First-principles data

Calculations on MnCoPtNi [Pmm2] with GGA-PBEsol yield a lattice constant a of 2.642 Å, a lattice constant b of 3.579 Å, a lattice constant c of 5.186 Å, a density of 12.45 g/cm³, a mean distance to the nearest neighbour of 2.474 Å and a shortest distance from Ni to its first shell of neighbours of 2.514 Å. With GGA-PBEsol, we obtain for Mg2ZnO3 [P-3m1] (-0.8% biaxial strain in the (0001) plane) a lattice constant a of 2.973 Å, a lattice constant c of 7.339 Å, a density of 4.789 g/cm³, a mean distance to the nearest neighbour of 2.098 Å, a shortest distance from Zn to its first shell of neighbours of 2.132 Å and a longest distance from Zn to its first shell of neighbours of 2.132 Å. Calculations on GeSiCSn [P3m1] with rev-vdW-DF2 yield a lattice constant a of 3.120 Å, a lattice constant c of 8.278 Å, a density of 5.508 g/cm³ and a mean distance to the nearest neighbour of 2.159 Å. With r²SCAN, we obtain for Sr4CuCoN4 [C2/m] (-0.5% biaxial strain in the (001) plane) a lattice constant a of 13.05 Å, a lattice constant b of 3.814 Å, a lattice constant c of 7.623 Å, a density of 4.843 g/cm³, a mean distance to the nearest neighbour of 2.082 Å and a shortest distance from Co to its first shell of neighbours of 1.668 Å. Calculations on Pb2HfTiS6 [Pmm2] (at 6 GPa) with GGA-PBE yield a lattice constant a of 4.766 Å, a lattice constant b of 9.449 Å, a lattice constant c of 4.966 Å, a density of 6.186 g/cm³, a mean distance to the nearest neighbour of 2.426 Å and a shortest distance from Ti to its first shell of neighbours of 2.154 Å. With GGA-PBE, we obtain for Er4Ni5Ge6 [Cmc21] a lattice constant a of 4.038 Å, a lattice constant b of 18.11 Å and a lattice constant c of 14.64 Å. Calculations on TaNbAs2P2 [Cm] with GGA-PBEsol yield a lattice constant a of 9.096 Å, a lattice constant b of 3.306 Å, a lattice constant c of 13.39 Å, a density of 8.069 g/cm³, a mean distance to the nearest neighbour of 2.510 Å and a β of the conventional cell of 96.91 °. Calculations on GaAl4P5 [Cm] (-1% biaxial strain in the (001) plane) with GGA-PBEsol yield a lattice constant a of 12.69 Å, a lattice constant b of 3.826 Å, a lattice constant c of 9.478 Å, a density of 2.739 g/cm³, a mean distance to the nearest neighbour of 2.353 Å and a shortest distance from Al to its first shell of neighbours of 2.354 Å. Calculations on EuRh4B4 [P4_2/nmc] with PBE+U yield a lattice constant a of 5.373 Å and a lattice constant c of 7.509 Å. With GGA-PBE, we obtain for SnGe3O8 [Cmmm] (-4.5% uniaxial strain along [001]) a lattice constant a of 6.547 Å, a lattice constant b of 6.612 Å, a lattice constant c of 5.729 Å, a density of 6.221 g/cm³, a mean distance to the nearest neighbour of 1.891 Å and a shortest distance from Sn to its first shell of neighbours of 2.009 Å. Calculations on Ag2HgTiO4 [P-3m1] with GGA-PBEsol yield a lattice constant a of 3.137 Å, a lattice constant c of 12.88 Å, a density of 7.990 g/cm³ and a mean distance to the nearest neighbour of 2.044 Å. Calculations on Sr2ZrTiO6 [I4/m] (-0.5% uniaxial strain along [001]) with r²SCAN yield a lattice constant a of 5.651 Å, a lattice constant c of 8.064 Å, a density of 5.293 g/cm³, a mean distance to the nearest neighbour of 2.104 Å, a shortest distance from Ti to its first shell of neighbours of 1.957 Å and a longest distance from Ti to its first shell of neighbours of 1.966 Å. Calculations on Ti2Si3C5 [R3m] (+1.6% uniaxial strain along [1-100]) with r²SCAN yield a lattice constant a of 3.205 Å, a lattice constant c of 39.26 Å, a density of 3.457 g/cm³, a mean distance to the nearest neighbour of 1.925 Å, a shortest distance from C to its first shell of neighbours of 1.859 Å and a longest distance from C to its first shell of neighbours of 2.091 Å. With GGA-PBEsol, we obtain for Al4SbAs2P [P-42m] a lattice constant a of 5.743 Å, a lattice constant c of 5.739 Å, a density of 3.601 g/cm³ and a mean distance to the nearest neighbour of 2.450 Å. In experiments on unstrained Sr2MgWO6 (I4/m), a = 5.588, c = 7.945 Å (295 K, powder diffraction). With GGA-PBE, we obtain for Sr2MgWO6 [I4/m] (+1% biaxial strain in the (001) plane) a lattice constant a of 5.676 Å, a lattice constant c of 7.987 Å, a density of 6.186 g/cm³, a mean distance to the nearest neighbour of 2.088 Å, a shortest distance from W to its first shell of neighbours of 1.930 Å and a longest distance from W to its first shell of neighbours of 1.941 Å. In experiments on ZrN (Fm-3m), a = 4.577 Å (fcc) and the density is 7.09 g/cm³ (fcc). With GGA-PBEsol, we obtain for B1 zirconium nitride a lattice constant a of 4.544 Å, a density of 7.450 g/cm³ and a mean distance to the nearest neighbour of 2.272 Å. With GGA-PBE, we obtain for Ti2HgC2 [P4mm] (+1.5% uniaxial strain along [110]) a lattice constant a of 4.035 Å, a lattice constant c of 5.329 Å, a density of 6.131 g/cm³, a mean distance to the nearest neighbour of 2.115 Å, a shortest distance from Hg to its first shell of neighbours of 2.235 Å and a longest distance from Hg to its first shell of neighbours of 2.235 Å. With GGA-PBEsol, we obtain for Mo7Ag [C2/m] (+1% biaxial strain in the (001) plane) a lattice constant a of 5.483 Å, a lattice constant b of 8.938 Å, a lattice constant c of 5.421 Å, a density of 10.35 g/cm³, a mean distance to the nearest neighbour of 2.675 Å and a shortest distance from Mo to its first shell of neighbours of 2.657 Å. In the lab, Lu (P63/mmc) shows a = 3.503 Å and a density of 9.8 g/cm³ (293 K). Calculations on Lu [P63/mmc] with GGA-PBEsol yield a lattice constant a of 3.448 Å, a lattice constant c of 5.346 Å, a density of 10.55 g/cm³ and a mean distance to the nearest neighbour of 3.333 Å. With GGA-PBEsol, we obtain for CoNi4Si10 [Immm] (+1% biaxial strain in the (010) plane) a lattice constant a of 3.835 Å, a lattice constant b of 5.287 Å, a lattice constant c of 19.15 Å, a density of 4.915 g/cm³, a mean distance to the nearest neighbour of 2.311 Å and a shortest distance from Si to its first shell of neighbours of 2.298 Å. Calculations on W2MoO9 [Cmmm] (-1% biaxial strain in the (001) plane) with GGA-PBEsol yield a lattice constant a of 7.333 Å, a lattice constant b of 12.67 Å, a lattice constant c of 3.807 Å, a density of 5.705 g/cm³, a mean distance to the nearest neighbour of 1.891 Å and a shortest distance from O to its first shell of neighbours of 1.882 Å. With GGA-PBEsol, we obtain for Ni8GeSi3 [Pm] a lattice constant a of 4.951 Å, a lattice constant b of 3.722 Å, a lattice constant c of 7.050 Å, a density of 8.007 g/cm³, a mean distance to the nearest neighbour of 2.309 Å and a β of the conventional cell of 90.25 °. Calculations on ZrTi3Si4 [Pmm2] (at 15 GPa) with GGA-PBE yield a lattice constant a of 3.623 Å, a lattice constant b of 7.548 Å, a lattice constant c of 4.099 Å, a density of 5.143 g/cm³, a mean distance to the nearest neighbour of 2.593 Å and a shortest distance from Si to its first shell of neighbours of 2.563 Å. Calculations on AlB2N2P [P-6m2] (at 3 GPa) with PBE+D3(BJ) yield a lattice constant a of 2.978 Å, a lattice constant c of 18.56 Å, a density of 2.508 g/cm³, a mean distance to the nearest neighbour of 1.719 Å, a shortest distance from N to its first shell of neighbours of 1.719 Å and a longest distance from N to its first shell of neighbours of 1.720 Å.